Crystal & Space group & System & Theory & Result & lab value \\
\hline
Mo3ReS8 & Pmm2 & +1.6% biaxial (010) strain at constant perpendicular cell length & r2SCAN+D3(BJ) & calculated band gap 0.0 eV & - \\
CrMoO6 & P21/m & -2.25% (001) biaxial strain & rev-vdW-DF2 & lattice constant a 3.950 Å; lattice constant b 3.495 Å; lattice constant c 14.16 Å; density 4.144 g/cm³; mean distance to the nearest neighbour 1.705 Å; shortest distance from Mo to its first shell of neighbours 1.684 Å & - \\
4H-SiC & - & +3% (0001) biaxial strain & PET-OMat-S (machine-learned potential) & energy relative to the unstrained cell 31.54 meV/atom; mean in-plane stress, positive in tension 14.99 GPa & - \\
GeSi9 & Cm & - & GGA-PBEsol & volume 20 Å³/atom & - \\
In & Fm-3m & - & rev-vdW-DF2 & calculated band gap 0.0 eV & In (I4/mmm): band gap 0 eV (a metal, no gap) \\
Cu2InAlO4 & P-3m1 & - & GGA-PBE & volume 12 Å³/atom & - \\
Cr6B2Sn5 & Amm2 & - & GGA-PBE & volume 16 Å³/atom & - \\
TaNbC2 & P-6 & - & GGA-PBE & density of states within about 0.4 eV of the Fermi level 0.521 states/eV per atom & - \\
zinc-blende GaN & - & +3% biaxial (110) strain at constant perpendicular cell length & GGA-PBE & hole mass (harmonic mean over directions) 0.310 m_e & unstrained GaN (hexagonal, P63mc): hole mass 0.8 m_e (300 K) \\
TaNb2C3 & Immm & - & GGA-PBE & energy of formation -0.6 eV/atom & - \\
GeSiO4 & Imm2 & at 7.5 GPa & HSE06@PBE & calculated smallest direct gap 6.261 eV & - \\
β-FeB & Pnma & spin polarization neglected & GGA-PBE & lattice constant a 5.195 Å; lattice constant b 3.097 Å; lattice constant c 3.897 Å; density 7.061 g/cm³; mean distance to the nearest neighbour 1.965 Å & FeB (Pnma): a = 5.502, b = 2.948, c = 4.06 Å (300 K, diffraction, on the paper's own axes), density 6.75 g/cm³ \\